Computed values

## SnSi3 [P-3m1]
PBE results
enthalpy of formation: 0.2 eV/atom

## Ni8TiGeSi6 [R3, No. 146]
PBEsol results
V/N: 12 Å3/atom

## TiMoSe2Te2 [P3m1, No. 156], neutral vacancy on the Ti sublattice (V_Ti), 24-atom simulation cell, with respect to the elemental phases
rev-vdW-DF2 results
ΔE_f: 3.2 eV

## NbMo2CN2 [P3m1], (11-20) surface, 5.8 Å film
PET-OMAD-S (machine-learned potential) results
specific surface energy: 2.7 J/m^2

## CsSbWO6 [Imma, No. 74]
HSE06 results
theoretical band-gap energy: 4.3 eV

## Y2AsPO8 [I-4m2, No. 119]
r2SCAN results
electron effective mass m*: 0.64 m₀

## tungsten mononitride [P63mc, No. 186]
LDA results
V/N: 11 Å3/atom
expt.: WN (P-6m2): volume 10.23 Å³/atom (diffraction)

## PbGe3Se4, two-dimensional crystal
r2SCAN results
theoretical band-gap energy: 1.4 eV

## VMoN2 [P-3m1, No. 164], (10-10) facet, 7.2 Å thick film
r2SCAN results
specific surface energy: 2.4 J/m^2

## NiAs-type palladium antimonide, neutral Sb-on-Pd antisite (Sb_Pd), supercell of 32 atoms
r2SCAN results
electronic DOS in a window of about ±0.4 eV centered on the Fermi energy: 0.418 states/eV per atom

## CdHg4STe4 [Cm]
Stillinger-Weber (force field) results
Voigt–Reuss–Hill shear modulus: 16.11 GPa
Young's modulus (Voigt–Reuss–Hill average): 43.33 GPa
highest phonon frequency at q = 0 for the cell used in the calculation: 325.2 cm⁻¹
alloy formation enthalpy from the Imm2 parent compounds Hg5STe4 and Cd5STe4: 4.578 meV atom⁻¹
Voigt-Reuss-Hill Poisson ratio ν_VRH: 0.345
polycrystalline longitudinal sound velocity: 2.992 km s⁻¹

## carbon [Fd-3m, No. 227], (111) facet, 18.6 Å layer with hydrogen surface passivation
HSE06@PBE results
theoretical smallest direct gap: 3.257 eV
expt.: bulk C (diamond, Fd-3m): smallest direct gap 7.3 eV (Γ25'v to Γ15c)

## Zn2HfSnO6 [R3, No. 146], neutral Sn-on-Zn antisite (Sn_Zn) (site 2 of 2), supercell of 40 atoms
HSE06@PBE results
theoretical HOMO-LUMO energy gap ΔE_HL: 2.270 eV

## HfWCN [P3m1, No. 156], (11-20) facet, 4.5 Å thick film
PET-OMAD-S (machine-learned potential) results
specific surface energy: 2.8 J/m^2

## TaNbO5 [Pmc21, No. 26], neutral Nb-on-Ta antisite (Nb_Ta), supercell of 28 atoms
PBE results
average nearest-neighbor outward relaxation at the defect site: -0.002 Å
maximum host-atom displacement: 0.020 Å

## full-Heusler TiCo2Sn, (110) facet, 6.5 Å thick film
LDA results
net magnetic moment μ: 0.0 μB per atom

## AlGa2N3 [Cmc21, No. 36]
PBEsol results
V/N: 11 Å3/atom

## Hf2MoSiC4 [P3m1]
SCAN results
electronic DOS in a window of about ±0.4 eV centered on the Fermi energy: 0.250 states/eV per atom

## Bi2Sb2Se3TeS2 [Cm, No. 8]
PET-MAD-S 1.6+D3(BJ) (machine-learned potential) results
bulk elastic modulus: 33 GPa

## ZnTiAs2S8 [C2]
HSE06 results
theoretical band-gap energy: 1.2 eV

## GaAl3PAs3 [R3m, No. 160]
PET-MAD-S 1.6 (machine-learned potential) results
V/N: 22 Å3/atom

## chalcopyrite InGaP2 [I-42d], (110) surface, 4.0 Å film
SevenNet-l3i5 (machine-learned potential) results
specific surface energy: 0.5 J/m^2

## WIr3O8 [P2/m, No. 10]
PET-OMat-S (machine-learned potential) results
bulk elastic modulus: 254 GPa

## BAl5N6 [R3, No. 146], neutral vacancy on the Al sublattice (V_Al) (site 2 of 3), supercell of 48 atoms
PBE results
theoretical largest eigenvalue gap in the neighborhood of the Fermi level: 3.236 eV
theoretical HOMO-LUMO energy gap ΔE_HL: 0.557 eV